Simulation summary

1. CsNa3S10 (P21/c): HSE06 theoretical direct gap Eg^dir 2.89 eV, theoretical electronic band gap Eg with SOC included 2.80 eV, D_calc 2.23 g cm⁻³, energy relative to competing phases 12 meV/atom
2. Ca4P2Te (I-42d): HSE06 theoretical direct gap Eg^dir 2.48 eV
3. Zn2InCrS5 (P3m1): r2SCAN+rVV10 theoretical direct gap Eg^dir 1.52 eV
4. TlPb2BiO4 (Cmm2): HSE06 theoretical direct gap Eg^dir 1.90 eV
5. Cd2TaN3 (Cmc21): B3LYP theoretical direct gap Eg^dir 3.25 eV, theoretical electronic band gap Eg with SOC included 2.57 eV, D_calc 7.80 g cm⁻³, energy relative to competing phases 173 meV/atom
6. In2GeSe (I-42d): r2SCAN+rVV10 theoretical direct gap Eg^dir 0.22 eV
7. MgB4ON4 (P3m1): HSE06 theoretical direct gap Eg^dir 6.89 eV
8. cubic Na3PSe4 (I-43m): HSE06 theoretical direct gap Eg^dir 2.08 eV, theoretical electronic band gap Eg with SOC included 2.02 eV
9. CaBi(PO4)Cl2 (P-1): HSE06 theoretical direct gap Eg^dir 4.73 eV
10. GeSiS (Cmcm): r2SCAN+rVV10 theoretical direct gap Eg^dir 0.27 eV
11. Cu3Co3O8 (C2/m): r2SCAN+U theoretical direct gap Eg^dir 0.84 eV
12. GaNbTe3 (C2/m): r2SCAN+rVV10 theoretical direct gap Eg^dir 0.13 eV
13. Ca2SiO4 (Fd-3m): HSE06 theoretical direct gap Eg^dir 4.43 eV
14. CuWNO6 (P-1): r2SCAN+rVV10 theoretical direct gap Eg^dir 0.86 eV
15. PdHf2O6 (C2/c): r2SCAN theoretical direct gap Eg^dir 1.51 eV
16. RbLuGeTeO7 (Ima2): PBEsol theoretical direct gap Eg^dir 1.96 eV
17. CoCO3F (P-1): r2SCAN+U+rVV10 theoretical direct gap Eg^dir 1.90 eV
18. LaNbO3 (Pma2): r2SCAN theoretical direct gap Eg^dir 1.59 eV
19. CuTaF6 (R-3): r2SCAN+U theoretical direct gap Eg^dir 2.41 eV
20. ScInS2 (P63/mmc): HSE06 theoretical direct gap Eg^dir 2.21 eV
21. SrMnWO6 (P2/c): r2SCAN+U theoretical direct gap Eg^dir 2.72 eV
22. CaAlO2 (Pbam): r2SCAN theoretical direct gap Eg^dir 2.66 eV
23. Sb2B9N9HBr3 (C2): HSE06 theoretical direct gap Eg^dir 1.59 eV
24. LiLu(NO3)3Cl (P1): HSE06 theoretical direct gap Eg^dir 5.60 eV, D_calc 2.71 g cm⁻³, energy relative to competing phases 15 meV/atom
25. ScAl3C3 (Pbca): HSE06 theoretical direct gap Eg^dir 0.78 eV
26. RhHfO2(BO3) (Cc): r2SCAN theoretical direct gap Eg^dir 1.67 eV
27. La4Ti2ReO12 (R-3): r2SCAN+U theoretical direct gap Eg^dir 1.43 eV
28. DyVO4 (P21/c): HSE06 (remark: 4f levels left out) theoretical direct gap Eg^dir 4.96 eV [expt.: DyVO4 (I41/amd): band gap 3.72 eV (powder, diffuse reflectance)]
29. ScSbS3 (Pnma): r2SCAN+rVV10 theoretical direct gap Eg^dir 1.73 eV
30. La4MgTi3O12 (P-1): r2SCAN+U theoretical direct gap Eg^dir 0.83 eV
31. Al4GeC2 (Pnma): r2SCAN theoretical direct gap Eg^dir 0.52 eV
32. K2Sn2Se3 (Pmmn): HSE06 theoretical direct gap Eg^dir 1.97 eV, theoretical electronic band gap Eg with SOC included 1.80 eV